Computed values

Compound	Space group	Case	Method	Remark	Result	experimental value
TiRh3	Pm-3m	-	r²SCAN0	-	E_f -0.9 eV atom⁻¹	-
orthorhombic Cs₄Ge(P₂Se₆)₂	Pca2₁, No. 29	-	r²SCAN+rVV10	-	unit-cell parameter a 14.257 Å; unit cell dimension b 7.589 Å; unit cell dimension c 24.610 Å	a = 14.327, b = 7.62, c = 24.63 Å (293 K, diffraction, on the paper's own axes)
L12 PdCu₃	Pm-3m, No. 221	-	LAK	-	cell volume per atom 13 A^3/atom	volume 12.56 Å³/atom (diffraction)
zinc blende InSb	F-43m, No. 216	-	BLYP	-	ω_TO(Γ) 152 cm-1	zone-centre TO phonon 22.3 meV (zincblende)
triclinic Ag₆Mo₁₀O₃₃	P-1, No. 2	-	r²SCAN	of the electrons alone, at long wavelengths	refractive index (RI) 2.24; optical birefringence 0.173	-
zinc blende AlSb	-	-	vdW-DF2	-	rigidity modulus μ of the isotropic aggregate 27.5 GPa; isotropic modulus of elasticity E 67.4 GPa; polycrystalline Poisson's ratio ν 0.226; elastic tensor component C11 67.1 GPa; elastic tensor component C12 28.0 GPa; elastic tensor component C13 28.0 GPa	shear modulus 31.9 GPa, Young's modulus 79.4 GPa (zincblende, isotropic polycrystal average), Poisson's ratio 0.33 (zincblende), C11 89.39 GPa (sphalerite, 300 K, ultrasonic wave propagation), C12 44.27 GPa (single crystal, 300 K)
trigonal Ni₃₁Si₁₂	P321, No. 150	-	revPBE	-	net magnetization 0.0 μ_B/atom	-
orthorhombic HgCl₂	Pnma, No. 62	structure from r2SCAN with the rVV10 vdW correction	G0W0@PBE	-	calculated minimum direct energy gap 4.82 eV	band gap 4.4 eV
monoclinic TiS₃	P2₁/m, No. 11	-	r²SCANh	-	cell volume per atom 19 A^3/atom	volume 18.12 Å³/atom (293 K, diffraction)
A15 V₃Sn	Pm-3n, No. 223	-	HSE06	-	cell volume per atom 16 A^3/atom	volume 15.39 Å³/atom (diffraction)
Nb₂AlC MAX phase	P6₃/mmc, No. 194	-	r²SCANh	-	cell volume per atom 14 A^3/atom	-
monoclinic CsInTe₂	C2/c, No. 15	-	r²SCAN+D4	-	cell volume per atom 44 A^3/atom	volume 42.56 Å³/atom (293 K, diffraction)
CsCl-type RhAl	-	-	r²SCAN+rVV10	-	cell volume per atom 13 A^3/atom	-
tetragonal CsPb₂Br₅	I4/mcm, No. 140	-	r²SCAN	-	cell volume per atom 35 A^3/atom	-
kagome Fe3Sn2	R-3m	-	LAK	-	unit-cell parameter a 5.455 Å; unit cell dimension c 20.884 Å	a = 5.344, c = 19.845 Å (rhombohedral)
spinel CdCr2Se4	Fd-3m	-	PBE	-	unit-cell parameter a 10.863 Å	a = 10.721 Å (spinel)
rock salt MgS	-	-	optB86b-vdW	-	unit-cell parameter a 5.205 Å	a = 5.2 Å (cubic, 298 K)
triclinic AgBiP₂S₆	P-1, No. 2	-	revPBE	it relaxed far from the starting structure	E_f -0.2 eV atom⁻¹	-
cubic RbMnF₃	-	-	PBEsol+U	on the crystal relaxed again in that, with a U of 3.9 eV on Mn	high-frequency dielectric constant 2.45	electronic permittivity 2.09 (single crystal, infrared reflectivity at room temperature)
monoclinic NbPt₃	P2₁/m, No. 11	-	BLYP	-	unit-cell parameter a 5.017 Å; unit cell dimension b 5.700 Å; unit cell dimension c 9.563 Å; lattice angle β 100.66 degrees	b = 5.537 Å (on the paper's own axes)
Zr₂InC MAX phase	-	-	vdW-DF3-opt2	-	cell volume per atom 18 A^3/atom	-
orthorhombic Gd₄GaSbS₉	Aea2, No. 41	-	r²SCAN+rVV10	-	calculated E_g 2.5 eV	band gap 2.41 eV (orthorhombic)
c-BP	-	-	PBE0	-	calculated minimum direct energy gap 5.02 eV	BP (F-43m): smallest direct gap 4.25 eV (film, photo- and electroreflectance)
pyrite-type NiS2	Pa-3	-	BEEF-vdW	-	unit-cell parameter a 5.715 Å	a = 5.687 Å
LuCo3B2	P6/mmm	-	HSEsol	-	net magnetization 0.0 μ_B/atom	-
MnSiO₃ clinopyroxene	-	-	r²SCAN+rVV10	-	bulk modulus B 89 GPa	bulk modulus 102 GPa (clinopyroxene P21/c)
AlB2-type CrB2	P6/mmm	-	HSE06+D3	-	bulk modulus B 261 GPa	bulk modulus 240.2 GPa (single crystal, 300 K, rectangular parallelepiped resonance)
orthorhombic Cs₂CuCl₄	Pnma, No. 62	-	RPBE	-	net magnetization 0.1 μ_B/atom	Cs2CuCl4 (tetragonal layered, I4/mmm): saturation moment per atom 0.1557 μB (in the basal plane, 2 K, SQUID magnetization)
Pb5Ge3O11	P3	-	r²SCAN+D3	-	bulk modulus B 40 GPa	bulk modulus 39.51 GPa (trigonal, single crystal, 298 K, Hill average of single-crystal constants, adiabatic, ultrasonic pulse)
triclinic AgPd(IO₃)₃	P-1, No. 2	-	rev-vdW-DF2	-	cell volume per atom 15 A^3/atom	volume 15.61 Å³/atom (173 K, diffraction)
Na3WO4Cl	P4/nmm	-	r²SCAN+rVV10, corrected for spin-orbit coupling	-	E_f -2.3 eV atom⁻¹	-
baryte (BaSO₄)	-	-	r²SCAN	-	calculated minimum direct energy gap 7.07 eV	-